DFT results

As measured, As2O3 (P21/c) has a formation enthalpy of -654.7 kJ/mol (298.15 K, critical compilation of thermochemical measurements). claudetite I (As2O3) was studied in r2SCAN+D4, where its energy of formation equals -1.3 eV per atom.

Within r²SCAN, the (102) face of Bi2O4Pd (space group P4/ncc) is found to have a surface energy of 0.6 J/m².

Within QSGW, InLaN2 (space group Pna21) is found to have a least direct gap by QSGW of 2.97 eV.

Na8SnO6 (space group R-3) was studied in r²SCAN, where its volume equals 13 Å³ per atom.

Cu3S2Se2Ta (space group Cmm2) was studied in r²SCAN, where its energy of formation equals -0.7 eV per atom.

Within r2SCAN+rVV10, the (010) face of AcO4Ta (space group P2/c) is found to have a surface energy of 0.9 J/m².

ZrZnGa2 (space group P4/mmm) was studied in r²SCAN, where its net moment equals 0.0 μB per atom.

Within r²SCAN, Ge3Hf14N12 (space group P-6m2) is found to have a density of 12.81 g/cm³ and a states at Fermi level of 0.252 per eV per atom.

Within r²SCAN, Ag5Cr3O12 (space group P-3m1) is found to have an energy of formation of -1.2 eV per atom.

Within r²SCAN, Y3IrC (space group Cmcm) (remark: the magnetic order is undecided) is found to have a largest atomic moment of 0.05 μB, a magnetisation of 0.03 T and a size of the spin polarisation at Fermi level of 10 %.

The (100) face of SnTe24Zn23 (space group P-4m2) was studied in r2SCAN+rVV10, where its surface energy equals 0.4 J/m².

Ni4O16TaW3 (space group P2) (share: 15) was studied in HSE06 with 15% exact exchange, where its band gap by HSE06 with 15% exact exchange equals 0.00 eV.

When GeLi2Se4Zn (monoclinic, Pc) is measured, the band gap is 2.5 eV (approximate value) and the band gap is 1.86 eV. GeLi2Se4Zn (space group I-4) was studied in HSE, where its computed least direct gap equals 2.95 eV and its computed band gap with spin-orbit coupling equals 2.76 eV.

Cu2Rb2S2SeZn (space group Pnma) was studied in r2SCAN+rVV10, where its computed band gap equals 1.4 eV.

TaN2H2 (space group R-3m) was studied in vdW-DF-cx, where its volume equals 9 Å³ per atom.

The (170) face of In4Mg3 (space group Cmmm) was studied in r2SCAN+rVV10, where its work function equals 3.9 eV.

Al2Te3 (space group Cc) was studied in a fit to the RPA's screening (on r2SCAN's bands), where its inverse range of the screening equals 1.14 Å⁻¹.

Within r²SCAN, AlCu3Te3 (space group Pnma) is found to have a density of 5.77 g/cm³, an energy above competing phases of 124 meV/atom and a cohesive energy of 3.31 eV/atom.

Within r²SCAN, AsB2P (space group I-42d) is found to have a density of 4.19 g/cm³, an energy above competing phases of 17 meV/atom and a cohesive energy of 4.95 eV/atom.

Within r²SCAN, the (001) face of GeLi2Ni4Si (space group Pmmn) (remark: on (001), C next to Ni, O to Li and Ni) is found to have a barrier to splitting gaseous CO2 in r2SCAN of 0.35 eV, a barrier to splitting adsorbed CO2 in r2SCAN of 0.97 eV, a transition-state energy for splitting CO2 in r2SCAN of 0.35 eV and an energy of CO2's fragments side by side in r2SCAN of -1.12 eV.

CsF8Ga4H3O4 (space group Cm) (gap: G0W0, wavelength: 589, thickness: 500) was studied in G₀W₀@r2SCAN, where its computed band gap by G0W0 to which the spectrum is moved equals 6.56 eV.

Within r2SCAN+U (on a learned potential's structures, which DFT didn't relax again where its forces were small, with any size correction from that potential's own relaxations), Ba2MgMoO6 (space group Fm-3m) (ion: O, by: vacancy, directions: 1) is found to have a migration barrier for O by vacancies along the easiest path of 1.45 eV.

F20O4SiTe4 (space group I-4) was studied in HSE, where its computed least direct gap equals 6.04 eV.

The (001) face of Cs2O7W2 (space group P-1) was studied in r²SCAN, where its surface energy equals 0.1 J/m².

Dy14In2O25 (space group P1) was studied in r²SCAN, where its hole self-trapping energy equals 1.14 eV and its depth of the self-trapped hole's level equals 2.50 eV.

Within r2SCAN+U, HfO12Sr4V3 (space group Pnnm) is found to have a shear modulus of 99 GPa and a Young's modulus of 249 GPa.

When B2O3 (amorphous) is measured, the bulk modulus is 12.83 GPa (adiabatic, from measured elastic constants, Brillouin scattering). B2O3 (space group P1) was studied in r²SCAN, where its bulk modulus equals 21 GPa.

Within r²SCAN, LuCu3O6 (space group C2/m) is found to have a density of 6.87 g/cm³, an energy above competing phases of 67 meV/atom and a cohesive energy of 4.72 eV/atom.

Within r2SCAN+rVV10, the (013) face of Cs5PtRbTe2 (space group Pnma) is found to have a surface energy of 0.3 J/m².

Co2GeSe (space group Pmn21) was studied in r2SCAN+rVV10, where its energy of formation equals -0.1 eV per atom.

Within r2SCAN+rVV10, Cs5Ga18Ge10La12 (space group Pmm2) is found to have a volume of 29 Å³ per atom.

Within RPBE, the (10-10) surface of Mg2Fe3Ni9P7 (space group P-6) is found to have an adsorption energy of C by RPBE of 2.41 eV, an adsorption energy of O by RPBE of -0.77 eV and an adsorption energy of C less that of O by RPBE of 3.18 eV.